Calculated properties

Q: What does DFT (PBEsol) give for Cu₃LiSe₄Ti in #215?
A: The mean atomic volume is 19.9 Å^3/atom.

Task: estimate the DFT (PBEsol) result for Pd3NiSi2 in P-4m2 (remark: without LO-TO splitting).
Answer: ω_max(Γ) 372 1/cm

Task: estimate the DFT (PBEsol) result for Pt₂Ta in #63.
Answer: mean atomic volume 15.9 Å^3/atom
When it is measured, the volume is 15.90 Å³/atom (diffraction).

Q: What does vdW-DF3-opt2 give for wurtzite CdO in #186 (+4.5% (101̄0) biaxial strain) (remark: without LO-TO splitting)?
A: The ω_max(Γ) is 429 1/cm.
Measurements on unstrained CdO (rocksalt, Fm-3m) find a highest zone-centre phonon of 262 cm⁻¹ (infrared measurements).

Q: What does MS2 give for Co₂InTi in #225?
A: The mean atomic volume is 13.7 Å^3/atom.

Task: estimate the r2SCAN meta-GGA result for Na₂O₆SeSi in #146 (with the lattice vectors of Na₂SiTeO₆) (remark: without LO-TO splitting).
Answer: ω_max(Γ) 743 1/cm

Q: What does DFT-LDA give for AlB2-type HfB2 in P6/mmm?
A: The E_form is -1.10 eV/atom.
As measured, it has a formation enthalpy of -336.1 kJ/mol.

Task: estimate the r2SCAN+D3(BJ) result for AgHfZr₂ in #123.
Answer: average DOS within approximately ±0.2 eV of the Fermi level 0.765 states/eV per atom and average Fermi velocity 2.948 10⁵ m/s

Q: What does DFT (PBEsol) give for MgSiO3 in R3c (at 4.5 GPa)?
A: The mean atomic volume is 8.3 Å^3/atom.
As measured, MgSiO3 (Pbca) at ambient pressure has a volume of 10.42 Å³/atom (diffraction).

Q: What does r2SCAN meta-GGA give for Fe3InAl2 in P4/mmm (remark: doubtful)?
A: The mean atomic volume is 13.7 Å^3/atom.

Q: What does DFT (PBEsol) give for HfAu in Pmma?
A: The E_form is -0.48 eV/atom.

Task: estimate the HSE06 hybrid DFT result for B₂Nb₃ in #127.
Answer: calculated band gap 0.00 eV
When it is measured, the band gap is 0 eV (metallic, no gap).

Task: estimate the DFT (PBEsol) result for Cd3ZnS4 in R3m.
Answer: lowest ω_opt(Γ) (< 0 if imaginary) 34.44 1/cm, directionally averaged lattice thermal conductivity κL at 300 K 8.164 W/(m·K), phonon thermal conductivity κph in the plane normal to c at 300 K 8.489 W/(m·K) and average κL at 300 K (isotopically pure) 8.467 W/(m·K)

Q: What does GFN1-xTB (tight binding) give for CGe₅Sn₂ in #35 (+1.6% biaxial strain in (100), no Poisson relaxation)?
A: The lowest ω_opt(Γ) (< 0 if imaginary) is 27.22 1/cm.

Q: What does HSE06 hybrid DFT give for Ge₃Si₄Sn in #6?
A: The calculated minimum vertical band gap is 0.406 eV.

Q: What does DFT (PBEsol) give for CaN₄Sr in #5 (+2% [010] uniaxial strain, lateral dimensions fixed)?
A: The average DOS within approximately ±0.2 eV of the Fermi level is 0.439 states/eV per atom, the elastic strain energy is 1.852 meV atom⁻¹ and the axial stress under uniaxial loading (tensile positive) is 2.002 GPa.

Task: estimate the r2SCAN meta-GGA result for L10 PtV (uniaxial strain ∥ [001]: -1%).
Answer: cell length a 2.691 Å, c-axis lattice parameter 3.847 Å, volumetric mass density 14.66 g/cm³, avg. NN distance rNN 2.691 Å, shortest bond length from Pt to its first coordination sphere 2.691 Å and longest Pt–X distance (X = first-shell neighbor) 2.706 Å
Experiment gives unstrained PtV (P4/mmm) a = 2.694, c = 3.88 Å (diffraction).

Task: estimate the DFT (PBEsol) result for Ge₂PbSi₅ in #8 (with the lattice vectors of Sn₂PbSi₅).
Answer: lowest ω_opt(Γ) (< 0 if imaginary) 53.69 1/cm

Q: What does OFR2 give for Cl₂NbSe₂ in #12?
A: The calculated minimum vertical band gap is 0.911 eV.

Q: What does DFT (PBEsol) give for GeKSb in #186 (remark: doubtful: the gap is so narrow that the bands may be inverted)?
A: The reciprocal of the direction-averaged inverse hole effective mass is 0.239 m_0.

Q: What does HSE06 hybrid DFT give for LaO₈V₂Y in #82 (-1% (100) biaxial strain)?
A: The calculated band gap is 4.38 eV.

Q: What does DFT (PBEsol) give for BaO₃Pd in #186 (uniaxial strain ∥ [112̄0]: +2.4%)?
A: The elastic strain energy is 2.530 meV atom⁻¹ and the axial stress under uniaxial loading (tensile positive) is 2.226 GPa.

Q: What does r2SCAN meta-GGA give for AgPd₅Te in #123?
A: The ρph(300 K) in the ab plane is 10.84 micro-ohm cm, the phonon-limited electrical resistivity ρc at 300 K is 7.686 micro-ohm cm, the e-ph coupling constant is 0.201 and the electronic mean free path at T = 300 K is 15.64 nm.

Task: estimate the DFT-LDA result for S₆SnZr₂ in #12.
Answer: mean atomic volume 21.7 Å^3/atom